Calculated properties

Task: estimate the DFT (LDA) result for cubic LiAg7 in Fm-3m.
Answer: lattice constant a 7.960 angstrom, density 10.03 g/cm^3, mean nearest-neighbor separation 2.814 angstrom, shortest Ag–neighbor distance in the first coordination shell 2.814 angstrom and longest Ag–X distance (X = first-shell neighbor) 2.814 angstrom

Q: What does DFT-PBEsol give for orthorhombic MgCd4SSe4 in Imm2?
A: The lattice constant a is 4.257 angstrom, the lattice constant b is 4.260 angstrom, the unit cell dimension c is 29.81 angstrom, the density is 5.048 g/cm^3 and the mean nearest-neighbor separation is 2.584 angstrom.

Q: What does DFT-r2SCAN give for trigonal Zr2Si3C3Sn2 in P3m1?
A: The lattice constant a is 3.203 angstrom, the unit cell dimension c is 18.62 angstrom, the density is 5.422 g/cm^3, the mean nearest-neighbor separation is 2.139 angstrom, the shortest Si–neighbor distance in the first coordination shell is 1.814 angstrom and the longest Si–X distance (X = first-shell neighbor) is 1.958 angstrom.

Task: estimate the DFT-PBE result for monoclinic ordered W0.5Mo0.5N in C2/m (+0.5% uniaxial strain along [010]).
Answer: lattice constant a 12.49 angstrom, lattice constant b 2.868 angstrom, unit cell dimension c 7.573 angstrom, density 12.58 g/cm^3, mean nearest-neighbor separation 2.174 angstrom and shortest W–neighbor distance in the first coordination shell 2.158 angstrom

Q: What does DFT-PBE give for orthorhombic Er2Mn7P4 in Pmn2_1?
A: The lattice constant a is 3.638 angstrom, the lattice constant b is 9.404 angstrom and the unit cell dimension c is 10.49 angstrom.

Q: What does DFT-PBE give for Pb2ScBiO6 in P4/mmm?
A: The lattice constant a is 4.201 angstrom, the unit cell dimension c is 8.358 angstrom, the density is 8.604 g/cm^3 and the mean nearest-neighbor separation is 2.227 angstrom.

Task: estimate the DFT-PBE result for Ni2In-type MnPtGa.
Answer: lattice constant a 4.351 angstrom, unit cell dimension c 5.528 angstrom, density 11.72 g/cm^3 and mean nearest-neighbor separation 2.596 angstrom
In experiments on it, a = 4.334, c = 5.583 Å (single crystal, 300 K, single-crystal X-ray diffraction).

Q: What does PBE+U give for monoclinic LiFeP2O7 in P2_1?
A: The lattice constant a is 4.903 angstrom, the lattice constant b is 8.229 angstrom, the unit cell dimension c is 7.021 angstrom and the conventional-cell β is 108.6 deg.
Experiment gives it a = 4.809, b = 8.057, c = 6.928 Å (neutron powder diffraction, on the paper's own axes).